FeB-type YNi / r²SCAN0 / lattice constant a: 6.990 Å / lattice constant b: 4.191 Å / lattice constant c: 5.430 Å [experiment: a = 7.12 Å (single crystal, single-crystal rotation and Weissenberg X-ray photographs, on the paper's own axes)]
wurtzite zinc oxide / revPBE+D3 / lattice constant a: 3.256 Å / lattice constant c: 5.262 Å [experiment: a = 3.249, c = 5.204 Å (wurtzite)]
zirconium triiodide in Pmmn, orthorhombic / r²SCAN / lattice constant a: 6.697 Å / lattice constant b: 13.134 Å / lattice constant c: 7.595 Å [experiment: a = 6.679, b = 12.594, c = 7.292 Å (293 K, diffraction, on the paper's own axes)]
B2 LaMg / BEEF-vdW / lattice constant a: 3.980 Å [experiment: a = 3.973 Å (CsCl type)]